Benchmark for antiperovskite Tb3InN

Volume
- calculated, DFT-PBE: 22.79 Å³/atom
- calculated, DFT-r2SCAN: 22.45 Å³/atom
- expt.: 22.29 Å³/atom (diffraction)